DFT results

In experiments on TiS (P63/mmc), the formation enthalpy is -271.96 kJ/mol (NiAs type, 298 K). According to r²SCAN, TiS [P63/mmc] (remark: doubtful: it includes the strain energy of another functional's geometry) has a formation energy of -1.59 eV per atom.

At the GGA-PBEsol level, Zn2Mg2SSe3 [P3m1, No. 156] (+0.5% isotropic strain within the (0001) plane) shows a lattice constant a of 4.059 Å, a lattice constant c of 13.18 Å, a density of 3.960 g/cm³, a mean distance to the nearest neighbour of 2.442 Å, a shortest distance from Zn to its first shell of neighbours of 2.325 Å and a longest distance from Zn to its first shell of neighbours of 2.473 Å.

In experiments on unstrained CuScO2 (P63/mmc), the volume is 12.77 Å³/atom (100 K, diffraction). At the rigid-ion Morse (force field) level, 2H-CuScO2 (+1.2% isotropic strain within the (10-10) plane) shows a volume of 12.9 Å³ per atom.

At the GGA-PBE level, GeSi3 [P-4m2, No. 115] (+1.2% isotropic strain within the (100) plane) shows a lowest optical phonon at the zone centre (negative if imaginary) of 125.5 cm⁻¹.

According to PBE+D3(BJ), GaAuS2 [P-6m2, No. 187] has a density of states within about 0.4 eV of the Fermi level of 0.428 states/eV per atom.

At the PET-MAD-S 1.6+D3(BJ) (machine-learned potential) level, Ga3Al2P4As [Cm] (+1% uniaxial strain along [001]) shows a volume of 20.7 Å³ per atom.

According to PET-OMat-S (machine-learned potential), ReMo [R-3m, No. 166] (under 16 GPa) has a volume of 14.7 Å³ per atom.

At the GGA-PBE level, zinc-blende SiGe [F-43m, No. 216] (-1.5% isotropic strain within the (001) plane) shows a lowest optical phonon at the zone centre (negative if imaginary) of 406.2 cm⁻¹.

At the EAM (force field) level, Al2CuNi [P3m1, No. 156] (remark: doubtful: it relaxed to a cell whose proportions differ from the given one's by over 8%) shows a lowest optical phonon at the zone centre (negative if imaginary) of 85.07 cm⁻¹.

According to HSE06@PBE, Li2SnPbI6 [P4/m] has a computed smallest direct gap of 1.503 eV.

At the GGA-PBE level, HfZr4N5 [Immm] (at 4 GPa) shows a volume of 11.9 Å³ per atom.

According to PBE+D3(BJ), Nb2SSe2Te [P3m1, No. 156] (same cell size and shape as Mo2SSe2Te) has a density of states within about 0.2 eV of the Fermi level of 1.220 states/eV per atom.

At the GGA-PBE level, Al2GaN3 [P3m1, No. 156] (remark: doubtful: it includes the strain energy of another functional's geometry) shows a formation energy of -1.01 eV per atom.

At the PET-OMat-S (machine-learned potential) level, Hf3Si3N8 [R3, No. 146] shows a shear modulus (Hill average) of 77.31 GPa, a Young's modulus (Hill average) of 200.2 GPa, an elastic constant C11 of 232.8 GPa, an elastic constant C12 of 100.9 GPa, an elastic constant C13 of 115.0 GPa and an elastic constant C33 of 377.1 GPa.

At the rSCAN level, ZrSiC2 [P3m1] (remark: doubtful: it includes the strain energy of another functional's geometry) shows a formation energy of -0.15 eV per atom.

According to DFT-LDA, Hg [P6/mmm] (-1.6% uniaxial strain along [0001]) (remark: doubtful) has a density of states within about 0.2 eV of the Fermi level of 0.161 states/eV per atom.